When AlBeLi2NaS4 (space group Cc, No. 9) is calculated with r2SCANh, the cell volume per atom is 17 Å^3/atom.
We ran r2SCAN meta-GGA on Sc2Pb (space group Pnma) and found that its cell volume per atom is 24 Å^3/atom.
When PtRb2S5 (space group P21/m, No. 11) is calculated with r2SCAN+rVV10, the cell volume per atom is 25 Å^3/atom.
When CuSBr (space group P21/c) is calculated with r2SCAN+D4, the cell volume per atom is 24 Å^3/atom.
When Ag2SrBaP2 (space group Pmma, No. 51) is calculated with HSEsol, the cell volume per atom is 24 Å^3/atom.
When VAgO3 (space group Pbcm, No. 57) is calculated with DFT (PBE), the cell volume per atom is 14 Å^3/atom. As measured, VAgO3 (C2/c) has a volume of 14.08 Å³/atom (diffraction).
When Ba2AsI (space group R-3m, No. 166) is calculated with r2SCAN meta-GGA, the cell volume per atom is 42 Å^3/atom.
When TiThGeO6 (space group P312, No. 149) is calculated with HSE06 hybrid DFT, the cell volume per atom is 12 Å^3/atom.
We ran r2SCAN+rVV10 on SnPdI6 (space group R3, No. 146) and found that its cell volume per atom is 37 Å^3/atom.
When ZnRh2Co (space group P4/mmm, No. 123) is calculated with r2SCAN meta-GGA, the cell volume per atom is 13 Å^3/atom.
We ran r2SCAN meta-GGA on BiGd2 (space group P4/nmm, No. 129) and found that its cell volume per atom is 31 Å^3/atom.
We ran r2SCAN+U+rVV10 on AlMoI2Br4 (space group Pmc21) and found that its cell volume per atom is 34 Å^3/atom.